When Rb2HOBr (P21/m) is calculated with HSE06 hybrid DFT, the calculated min. direct gap is 4.917 eV.
When GeO₂(100) surface (Pna2₁, orthorhombic) (5.2 Å film) is calculated with HSEsol, the calculated min. direct gap is 5.488 eV. Experimentally, bulk GeO2 (rutile, P42/mnm) has a band gap of 4.68 eV (10 K, optical absorption).
When GaBAs₂(112̄0) surface (P3m1, trigonal) (3.7 Å film) is calculated with HSE06 hybrid DFT, the calculated min. direct gap is 2.015 eV.
When CdSiPAs(010) surface (Cc, monoclinic) (4.1 Å film) is calculated with HISS, the calculated min. direct gap is 2.039 eV.
We ran HSE06 hybrid DFT on Bi₂ZnO₄(010) surface (C2/m, monoclinic) (6.8 Å film) and found that its calculated min. direct gap is 3.531 eV.
When SnMg₃Se₄ (I4̄2m, tetragonal) is calculated with HSE06 hybrid DFT, the calculated min. direct gap is 2.366 eV and the hole effective mass (harmonic mean over directions) is 0.698 m₀.
We ran HSE06 hybrid DFT on Hg₄BeTe₅(010) surface (Cm, monoclinic) (6.7 Å film) and found that its calculated min. direct gap is 1.598 eV.
When In₂Cd₂O₅(112̄0) surface (R3m, rhombohedral) (5.3 Å film) is calculated with DFT (PBEsol), the calculated min. direct gap is 0.575 eV.
When Ga₄P₃Sb(010) surface (Cm, monoclinic) (5.9 Å film) is calculated with AM05, the calculated min. direct gap is 0.435 eV.
We ran DFT (PBEsol) on CaO2 (Pna21) and found that its calculated min. direct gap is 3.524 eV.
When a 2D form of Sn₂ZrS₂Se₄ (C2/m, monoclinic) (1 layer) is calculated with HSE06+D3 (remark: doubtful: differences from other cells or methods may come from unequal k-meshes, smearings or other settings), the calculated min. direct gap is 1.589 eV.
When SnSiGe₂(110) surface (Imm2, orthorhombic) (11.8 Å film, hydrogen-capped) is calculated with HSE06 hybrid DFT, the calculated min. direct gap is 1.777 eV.
We ran HSEsol on the (11-20) surface of Pb5STe4 (R-3m) (9.0 Å film) and found that its calculated min. direct gap is 1.573 eV.
We ran HSE06+D3(BJ) on a 2D form of PtSn₄S₁₀ (C2/m, monoclinic) (2 layers) (remark: doubtful: differences from other cells or methods may come from unequal k-meshes, smearings or other settings) and found that its calculated min. direct gap is 2.466 eV.
We ran GW (G₀W₀@r²SCAN) on ZrRb₂Br₆(111) surface (Fm3̄m, cubic) (18.4 Å film) and found that its calculated min. direct gap is 5.558 eV.
We ran DFT (PBEsol) on the (100) surface of Mg3ZnO4 (Imm2) (5.2 Å film) and found that its calculated min. direct gap is 2.308 eV.
When the (010) surface of BaI2O6 (C2/c) (7.9 Å film) is calculated with sX-LDA, the calculated min. direct gap is 4.799 eV.
We ran MS-PBEl on InFrO₂ (I4̄2d, tetragonal) and found that its calculated min. direct gap is 2.072 eV.
We ran DFT (PBEsol) on ZrRb₂Cl₄Br₂(101) surface (I4/m, tetragonal) (6.0 Å film) and found that its calculated min. direct gap is 3.333 eV. Measurements on bulk ZrRb2Cl4Br2 (alloy, Fm-3m) find an optical gap of 3.78 eV (optical band gap).
When the (11-20) surface of CsTlTe (P3m1) (12.4 Å film) is calculated with HSE06 hybrid DFT, the calculated min. direct gap is 1.623 eV.
We ran PBEsol+D3(BJ) on La₂O₃(0001) surface (R3̄c, rhombohedral) (10.3 Å film) (remark: doubtful: the pseudopotential, basis or grid may have caused an error) and found that its calculated min. direct gap is 2.980 eV. As measured, La2O3 (C-form, Ia-3) has an optical gap of 5.6 eV (film, onset of strong absorption, UV absorption edge).
We ran HSE06 hybrid DFT on the (100) surface of Rb4KF5 (I4/mmm) (5.9 Å film) and found that its calculated min. direct gap is 5.728 eV.
We ran HISS on In2Te3 (C2/m) and found that its calculated min. direct gap is 1.663 eV. Experimentally, In2Te3 (F-43m) has a smallest direct gap of 1.14 eV (298 K).
When Zn₃Se₂Te(100) surface (I4̄m2, tetragonal) (8.2 Å film) is calculated with HSE06 hybrid DFT, the calculated min. direct gap is 2.503 eV.
When SnPb₄SSe₄(010) surface (C2/m, monoclinic) (4.3 Å film) is calculated with HISS, the calculated min. direct gap is 2.186 eV.
We ran HSEsol on TaLaO₄ (I4₁/a, tetragonal) and found that its calculated min. direct gap is 6.418 eV.
When a (101̄0) thin film of SnPbS₂ (about 8 Å thick ({211} on the underlying cubic axes)) is calculated with DFT (PBEsol), the calculated min. direct gap is 0.383 eV.
We ran DFT (PBEsol) on PdNaKS₂(010) surface (Cmc2₁, orthorhombic) (5.5 Å film) and found that its calculated min. direct gap is 1.399 eV.
When the (110) surface of FeP4 (C2221) (8.9 Å film) is calculated with TASK, the calculated min. direct gap is 1.123 eV. Measurements on bulk FeP4 (monoclinic, P21/c) find a band gap of 0.32 eV (300 K, thermal gap, twice the resistivity activation energy, resistivity vs temperature).
We ran HSE06 hybrid DFT on TlAsTe2 (R3m) and found that its calculated min. direct gap is 0.995 eV.
When the (11-20) surface of Mg2Cd3SSe4 (R3m) (8.4 Å film) is calculated with r2SCAN meta-GGA, the calculated min. direct gap is 2.332 eV.
When Ga₄HgAs₄S(112̄0) surface (R3m, rhombohedral) (4.0 Å film) is calculated with HSE06 hybrid DFT (remark: doubtful: the cells may differ in a second way, such as a distortion that only some of them made, so their differences needn't come from the stated change), the calculated min. direct gap is 2.319 eV.